DFT results

We ran r²SCAN on Ti3Mo5 intermetallic [P4/mmm] (under biaxial strain of +2.4% in the (110) plane) (remark: doubtful) and found that its energy relative to the unstrained cell is 12.49 meV/atom. We ran HSE on CdGa4Sb4S [R3m] (under uniaxial strain of +1.6% in the [11-20] direction) and found that its calculated band gap is 0.67 eV. When aluminum bismuth sulfide (AlBiS) [Cmc21] (under biaxial strain of -1% in the (001) plane) is calculated with GGA-PBEsol, the density of states within about 0.2 eV of the Fermi level is 0.124 states/eV per atom and the mean in-plane stress, positive in tension is -0.924 GPa. When NaIn3As2S2 [P-4m2] is calculated with TPSSh, the calculated band gap is 1.14 eV. When Co3PdNi2 intermetallic [Amm2] is calculated with HISS, the calculated band gap is 0.00 eV. We ran GGA-PBEsol on iridium aluminum boride (Ir2AlB) [Cmcm] and found that its volume is 12.1 Å³ per atom. We ran GGA-PBEsol on K2UO4 [I4/mmm] (+1% biaxial strain in the (100) plane) and found that its lowest optical phonon at the zone centre (negative if imaginary) is 87.85 cm⁻¹, its mean electronic relative permittivity is 3.820 and its long-wavelength refractive index (mean over directions) is 1.955. As measured, V2MoO8 (Cmm2) has a volume of 13.18 Å³/atom (diffraction). We ran r²SCAN on V2MoO8 [P1] (P1 order) and found that its volume is 12.7 Å³ per atom. When TaWMo4CuIr [Pmm2] (under biaxial strain of +3% in the (010) plane) is calculated with r²SCAN, the longest distance from Cu to its first shell of neighbours is 2.893 Å and the strain normal to the (010) plane is -1.706 %. When RuGe [P6/mmm] (on the lattice of FeGe) is calculated with GGA-PBEsol, the net moment is 0.00 μB per atom. We ran MACE-MPA-0 (machine-learned potential) on potassium sodium tantalum oxide (K2NaTa3O9) [P-3m1] (under biaxial strain of -1.6% in the (0001) plane) and found that its energy relative to the unstrained cell is 6.659 meV/atom and its mean in-plane stress, positive in tension is -5.194 GPa. As measured, TaCr2 (P63/mmc) has a volume of 14.11 Å³/atom (diffraction). When C15 TaCr2 is calculated with optB88-vdW, the volume is 13.7 Å³ per atom.